Simulation summary

| formula | symmetry | case | functional | magnetic moment [Bohr magnetons per atom] | expt. |
|---|---|---|---|---|---|
| Mg₄MnO₆ | R-3c, rhombohedral | - | PBE+U | 0.0 | - |
| FeMnNi₆ | P4/mmm, tetragonal | uniaxial [001] strain of +3.6% | DFT-PBEsol | 1.2 | - |
| AsNbNiP | Pnma, orthorhombic | - | DFT-PBE | 0.0 | - |
| ordered Ba₀.₅Sr₀.₅RuO₃ | Pmma, orthorhombic | Pmma site ordering, fraction of unlike pairs = 33% | DFT-r2SCAN | 0.4 | - |
| FeF2 | P42/mnm | - | PW91 | 0.0 | FeF2 (amorphous): saturation moment per atom 1.3 μB (film, approximate; saturated at high field, below 21 K, magnetization) |
| Mn₂Ni₅Pd | Pmmm, orthorhombic | - | DFT-PBE | 1.2 | - |
| CoPd₃ | P4/mmm, tetragonal | - | DFT-r2SCAN | 0.8 | CoPd3 (alloy, Fm-3m): saturation moment per atom 0.85 μB (magnetic induction) |
| LiNiO₂ | C2/m, monoclinic | (100) plane strained biaxially by +3% | DFT-PBE | 0.2 | - |
| MnRb₂Te₂ | Ibam, orthorhombic | - | DFT-PBE | 1.0 | - |
| CaMnSi | P4/nmm | +1.5% uniaxial strain along [001], other dimensions held | DFT-PBE | 0.7 | - |
| body-centered cubic Co | - | - | DFT-PBEsol | 1.7 | saturation moment per atom 1.41 μB (bcc) |
| CoCu | P-6m2, hexagonal | - | DFT (LDA) | 0.8 | - |
| Ag₃As₄Eu₄In | P-6m2, hexagonal | pressurized to 1.5 GPa | DFT (LDA) | 2.3 | - |
| CrHf₂N₄Ti | P2/m, monoclinic | +1.5% (100) biaxial strain, out-of-plane dimension fixed | DFT-PBE | 0.0 | - |
| AuCoCu | P3m1, trigonal | pressurized to 2.5 GPa | PW91 | 0.0 | - |
| wüstite (FeO) | - | (111) plane strained biaxially by +2.4% | DFT-r2SCAN | 2.0 | - |
| B₂Fe₃O₆ | Pnnm, orthorhombic | - | PBE+U | 0.0 | - |
| lacunar spinel AlMo₄S₈ | F-43m, cubic | pressurized to 4.5 GPa | rSCAN | 0.1 | - |
| Al₄CdCuO₈ | F-43m, cubic | (001) plane strained biaxially by -1% | DFT-PBE | 0.1 | - |
| Al₂Co | P-3m1, trigonal | - | DFT-r2SCAN | 0.3 | - |
| B2 CoFe | Pm-3m, cubic | - | DFT-PBE | 2.3 | saturation moment per atom 2.35 μB (CuZn type, 0 K, ordered state) |
| MnSnSe3 | R3 | +1% uniaxial strain along [0001] | DFT-PBEsol | 0.7 | - |
| Co₂NiRu | P4/mmm, tetragonal | - | WC | 0.9 | - |
| Li3Ru3PdO8 | R-3m | - | DFT-PBEsol | 0.2 | - |